Computed values

Ca3AuAl3Si2 (P-62m) by SCAN => cell volume per atom 20.0 Å3/atom
SrGe$_{5}$Te$_{6}$ (C2/m) by HSE => cell volume per atom 28.9 Å3/atom
Ag$_{2}$PdPt$_{5}$ intermetallic (Amm2) by EAM (force field) => cell volume per atom 15.2 Å3/atom
ScZrNi4Ga2 (P-6m2) by HSE => cell volume per atom 14.4 Å3/atom
barium silver silicide (BaAg$_{2}$Si$_{2}$) (I4/mmm) by HSE => cell volume per atom 21.8 Å3/atom
Ti$_{2}$MnTl intermetallic (P4/mmm) by BEEF-vdW => cell volume per atom 16.9 Å3/atom
LiBS$_{2}$ (I$\bar{4}$2d) by r²SCAN => cell volume per atom 14.8 Å3/atom
Sc4O4I3Br (Cm) by MACE-MPA-0+D3(BJ) (machine-learned potential) => cell volume per atom 21.1 Å3/atom
Ni$_{2}$CuGa$_{3}$ intermetallic (P$\bar{3}$m1) by GGA-PBEsol => cell volume per atom 12.2 Å3/atom
CrAu3 (Pm-3m) by LDA => cell volume per atom 16.2 Å3/atom
AuAg$_{3}$ intermetallic (I4/mmm) by HSE => cell volume per atom 17.6 Å3/atom
lead cadmium selenide (PbCd$_{5}$Se$_{6}$) (R3) by optPBE-vdW => cell volume per atom 31.7 Å3/atom
lithium scandium tin oxide (LiScSn$_{2}$O$_{6}$) (R3) by ωB97X => cell volume per atom 11.6 Å3/atom
hafnium tantalum niobium carbide (HfTa$_{2}$Nb$_{3}$C$_{6}$) (P4/mmm) by HISS => cell volume per atom 11.1 Å3/atom
V2Nb2CN3 (P4mm) by HSEsol => cell volume per atom 9.5 Å3/atom
TaNi6Si4 (P-6m2) by LDA => cell volume per atom 11.4 Å3/atom
RuPt intermetallic (Pm$\bar{3}$m) by GGA-PBEsol => cell volume per atom 14.5 Å3/atom
Co$_{3}$IrSb$_{4}$Te$_{4}$ (R3) by GGA-PBEsol => cell volume per atom 20.2 Å3/atom
Zr$_{3}$S$_{4}$Se$_{2}$ (P3m1) by HSE06+D3(BJ) => cell volume per atom 22.2 Å3/atom
rock-salt BaO (Fm-3m), +2.4% biaxial strain in the (001) plane by GGA-PBEsol => cell volume per atom 21.3 Å3/atom
1T-TiS$_{2}$ by HSE06+D3(BJ) => cell volume per atom 17.9 Å3/atom; vs lab value: volume = 18.96 Å³/atom (diffraction)
TiNbAu intermetallic (P4/nmm), +2.4% [100] uniaxial strain by r2SCAN+rVV10 => cell volume per atom 17.2 Å3/atom
bismuth fluoride (BiF$_{3}$) (Cmcm) by vdW-DF-C09 => cell volume per atom 13.5 Å3/atom; vs lab value: BiF3 (Fm-3m): volume = 12.09 Å³/atom (295 K, diffraction)
cubic antiperovskite Mg$_{3}$NSb by rSCAN => cell volume per atom 16.4 Å3/atom
ordered Sn$_{0.5}$Ge$_{0.5}$S$_{0.75}$Se$_{0.25}$ (Cm), -1% (001) biaxial strain by LDA => cell volume per atom 21.6 Å3/atom
scandium bismuth sulfide (Sc$_{3}$Bi$_{2}$S) (Immm) by HSE => cell volume per atom 23.7 Å3/atom
MoCu2 (I4/mmm) by GGA-PBEsol => cell volume per atom 12.7 Å3/atom
Cd$_{3}$Sn intermetallic (Pm$\bar{3}$m) by HSE => cell volume per atom 23.8 Å3/atom
Ru$_{2}$CoAl$_{3}$ intermetallic (P4/mmm) by r²SCAN => cell volume per atom 12.7 Å3/atom
ordered Hg$_{0.75}$Zn$_{0.25}$Se$_{0.25}$S$_{0.25}$Te$_{0.5}$ (Amm2) by WC => cell volume per atom 29.1 Å3/atom
indium bismuth sulfide (InBiS$_{2}$) (C2/m) by LDA => cell volume per atom 25.1 Å3/atom
magnesium copper phosphide (Mg$_{2}$Cu$_{3}$P) (R$\bar{3}$m) by HSE => cell volume per atom 14.3 Å3/atom